DFT results

Mo1 Pt3 (space group Pmmm, No. 47) was studied in r²SCAN, where its E_form equals -0.27 eV per atom.

Within HSE, Nb3 P1 S3 (space group P6_3/m, No. 176) is found to have a calculated energy gap of 0.00 eV.

I5 Pd1 Rb2 (space group C2/m, No. 12) was studied in HSE, where its calculated min. direct gap equals 0.68 eV.

Within GGA-PBE, ZrBr (zirconium monobromide) (space group C2/m, No. 12) is found to have an energy above the convex hull of competing phases of 147 meV per atom and a DOS at E_F of 0.54 per eV per atom.

O12 Y4 Zr3 (space group P-1, No. 2) was studied in GGA-PBEsol, where its E_form equals -3.62 eV per atom.

Be1 Li2 O2 (space group Iba2, No. 45) was studied in HSE, where its calculated energy gap equals 7.92 eV.

Within HSE, Ga3 Lu5 O12 (space group P-1, No. 2) is found to have an E_form of -2.97 eV per atom.

Rb2NaIrBr6 (space group Fm-3m) (no spin) was studied in r²SCAN, where its E_form equals -1.30 eV per atom.

Within HSE, Cs1 Lu1 O4 Ti1 (space group P4/nmm, No. 129) is found to have a magnetic moment per atom of 0.00 Bohr magnetons per atom.

Within r²SCAN, Be6 Co1 Fe1 Ni2 (space group P4/mmm, No. 123) is found to have a magnetic moment per atom of 0.00 Bohr magnetons per atom.

Al1 C2 Na1 O6 (space group R-3, No. 148) was studied in r²SCAN+rVV10, where its ρ equals 2.97 g/cm3, its energy above the convex hull of competing phases equals -90 meV per atom and its cohesion energy equals 5.87 eV per atom.

NaCoP (space group P4/nmm) was studied in r²SCAN, where its magnetic moment per atom equals 0.19 Bohr magnetons per atom.

Within r²SCAN, Cu3 Sb4 Y3 (space group I-43d, No. 220) is found to have a magnetic moment per atom of 0.00 Bohr magnetons per atom.

Cl1 Cs4 I3 (space group P4/mmm, No. 123) was studied in r²SCAN+rVV10, where its volume equals 43.9 A^3/atom.

As1 Ir1 Sr1 (space group P2_13, No. 198) was studied in r²SCAN, where its E_form equals -0.90 eV per atom.

B1 Be1 Co3 Hf1 (space group P6/mmm, No. 191) was studied in r²SCAN, where its incompressibility equals 224 GPa.

Within r²SCAN, LiAlO2 (space group P41212) is found to have a volume of 10.4 A^3/atom. In experiments on it, the volume is 10.52 Å³/atom (diffraction).

Within r²SCAN, Cs3 N3 Te1 (space group Cm, No. 8) is found to have a ρ of 3.41 g/cm3 and a cohesion energy of 3.28 eV per atom.

Cr5 Cs1 Se8 (space group C2/m, No. 12) was studied in GGA-PBE, where its calculated energy gap equals 0.66 eV.

Cl6 Cs2 Th1 (space group P-3m1, No. 164) was studied in DD-r²SCANH with spin-orbit coupling, where its smallest vertical gap relative to the band gap E_g, both from DD-r2SCANH equals 0.00 eV.

Within GGA-PBE, KCuMn3Se4 (space group Cmme) is found to have a calculated min. direct gap of 0.77 eV.

Within r²SCAN, As3 Cs1 Fe2 Zn2 (space group P4mm, No. 99) is found to have a highest magnetic moment on any atom of 2.92 μ_B, a magnetic polarization J of 0.00 T and an energy of the lowest non-ferromagnetic order relative to the ferromagnetic state of -302 meV per magnetic atom.

Ba2FeWO6 double perovskite (space group Fm-3m, No. 225) was studied in r²SCAN, where its magnetic moment per atom equals 0.40 Bohr magnetons per atom.

Within r²SCAN, Sc1 Se2 Y1 (space group R-3m, No. 166) (without spin polarization) is found to have an E_form of -1.90 eV per atom.

Within HSE, F4 I1 Rb1 Sn2 (space group Amm2, No. 38) is found to have a calculated min. direct gap of 3.83 eV and a ρ of 4.33 g/cm3.

Cd1 Cl2 I2 Tl2 (space group I4/mmm, No. 139) was studied in r²SCAN, where its incompressibility equals 23 GPa.

CsCaSb (space group P4/nmm) was studied in HSE, where its calculated min. direct gap equals 2.52 eV.

Al2 In1 Te4 Tl1 (space group I422, No. 97) was studied in r²SCAN+rVV10, where its magnetic moment per atom equals 0.00 Bohr magnetons per atom.

Within HSE, F6 Hg3 Mn1 S2 (space group P-3m1, No. 164) is found to have a band gap narrowing due to parallel spin alignment (HSE06) of -0.01 eV and a HSE06 energy gap of the FM spin configuration of 4.28 eV.

Within r²SCAN, cotunnite-type strontium hydride is found to have an E_form of -0.66 eV per atom. Experimentally, it has a formation enthalpy of -177 kJ/mol.

FeF2 (iron(II) fluoride) (space group P2/m, No. 10) was studied in r²SCAN+U+rVV10, where its E_form equals -2.47 eV per atom. In the lab, FeF2 (P42/mnm) shows a formation enthalpy of -711.6 kJ/mol, or -2.458 eV/atom (298 K).

the Pd2 Sc1 Si2 (101) surface (space group I4/mmm, No. 139) was studied in r²SCAN, where its γ_surf equals 1.58 J m-2.